Calculated properties

| compound | symmetry | system | theory | remark | result |
|---|---|---|---|---|---|
| hexagonal Mn3Fe2Si3 | No. 193 | - | DFT-r2SCAN | - | magnetic moment per atom 1.61 μB/atom |
| monoclinic Li4Ca3Si2N6 | No. 12 | - | r²SCAN+rVV10 | - | K_0 109 GPa |
| orthorhombic BiAl2O3F3 | No. 62 | - | r²SCAN+D4 | - | calculated density 5.94 g cm⁻³; decomposition energy ΔE_d (compound minus competing phases) 106 meV atom⁻¹ |
| hexagonal Hf3Nb2Si3 (0001) | No. 193 | - | DFT-r2SCAN | - | surface formation energy 2.23 J m⁻² |
| cubic KAg3Zn2Cl8 | No. 215 | - | a hybrid's calculation of manganese's light (HSE06 ΔSCF on r²SCAN+U's structure, scaled to measurement) | - | luminescence energy of divalent manganese 2.39 eV |
| rhombohedral Nb4Au2TlCN | No. 160 | - | DFT-r2SCAN | - | mean atomic volume 15.8 Å^3/atom |
| LiTaIrGa | F-43m | - | r²SCAN+rVV10 | - | enthalpy of formation -0.64 eV/atom |
| triclinic Pb8Cr7OsO32 | No. 1 | - | DFT-r2SCAN | - | mean atomic volume 14.9 Å^3/atom |
| Th2Pd6Ge | Fm-3m | - | DFT-r2SCAN | - | mean atomic volume 19.1 Å^3/atom |
| monoclinic Ga2TaSbO8 | No. 13 | carriers: electrons | DFT-HSE06 | - | effective mass m* of electrons along the axis of smallest mass from the HSE06 hybrid functional 0.33 mₑ; HSE06 electron effective mass along the heaviest direction 0.87 mₑ; assured conduction-band density of states effective mass at the HSE06 level 0.46 mₑ; HSE06 Fermi surface complexity factor for electrons 1; assured n-type complexity factor calculated with the HSE06 hybrid functional 1; min[E_CB2(k) − E_CB1(k)] for k near the CBM (HSE06) 0.60 eV |
| SrPd2As2 | P4/mmm | interstitial H | DFT-r2SCAN | sensitive to the k-mesh | H–host binding energy for a single guest atom -0.29 eV |
| hexagonal Pt3AgSn4 | No. 194 | - | BEEF-vdW | - | enthalpy of formation -0.36 eV/atom |
| tetragonal NaPd4Si4 | No. 97 | - | DFT-r2SCAN | - | enthalpy of formation -0.35 eV/atom |
| orthorhombic Sr3LaAl8 | No. 25 | - | DFT-r2SCAN | - | enthalpy of formation -0.33 eV/atom |
| tetragonal KNi9Ge4 | No. 140 | - | DFT-r2SCAN | - | enthalpy of formation -0.17 eV/atom |
| cubic KMoO3 | No. 221 | - | DFT-r2SCAN | - | enthalpy of formation -2.23 eV/atom |
| rhombohedral RbTaO3 | No. 160 | - | DFT-HSE06 | - | computed bandgap energy 3.89 eV |
| orthorhombic LiSi3CN3 | No. 36 | - | a calculation of effective masses (r²SCAN on HSE06's structure, without spin-orbit coupling) | - | abs(E_c↑ − E_c↓) 0.00 eV; splitting between the lowest and next conduction bands at the conduction band minimum 0.40 eV; minimum splitting between the top two valence bands near the VBM 0.00 eV; m_h* along the lightest direction 1.53 mₑ; effective hole mass m_h* along the direction of largest mass 5.82 mₑ; splitting between the spin-up and spin-down valence band maxima 0.00 eV |
| Cu3Au-type HfPt3 (111) | - | - | DFT-r2SCAN | - | work function φ 5.16 eV |
| Sc6UN8 | Fm-3m | (211) surface | DFT-r2SCAN | - | surface formation energy 1.94 J m⁻² |
| tetragonal Y10HfN12 | No. 107 | - | DFT-PBEsol | - | mean atomic volume 14.3 Å^3/atom |
| tetragonal K2Zn6O7 | No. 136 | - | r²SCAN+rVV10 | - | calculated density 5.04 g cm⁻³; decomposition energy ΔE_d (compound minus competing phases) 2 meV atom⁻¹; cohesive energy per atom 3.76 eV/atom |
| monoclinic Mg2Al2O5 | No. 12 | - | DFT-HSE06 | - | mean atomic volume 9.4 Å^3/atom |
| orthorhombic Rb2NiAs2 | No. 63 | - | DFT-r2SCAN | - | shear modulus 12 GPa; Young's modulus of elasticity 30 GPa |